Simulation summary

PBE run on BaPbVI6 (barium lead vanadium iodide) [R3, No. 146] finished: calculated bandgap = 1.33 eV
HSEsol run on MgZnBe4N4 (magnesium zinc beryllium nitride) [P-3m1, No. 164] finished: calculated bandgap = 5.01 eV
HSE06 run on BaTiWO6 [P6322] finished: calculated bandgap = 4.50 eV
HSE06 run on ThOS [P4/nmm, No. 129] finished: calculated bandgap = 2.05 eV [experiment: optical gap 2.22 eV (at an unstated temperature, by optical absorption, on a single crystal)]
HSE06 run on HgAuSI [Pbcm] finished: calculated bandgap = 2.48 eV
HSE06 run on CeRuTe (cerium ruthenium telluride) [F-43m, No. 216] finished: calculated bandgap = 0.84 eV
r2SCANh run on ZnTiTa2O8 [P2] finished: calculated bandgap = 4.05 eV
HSE06 run on γ-LiAlO2 finished: calculated bandgap = 6.54 eV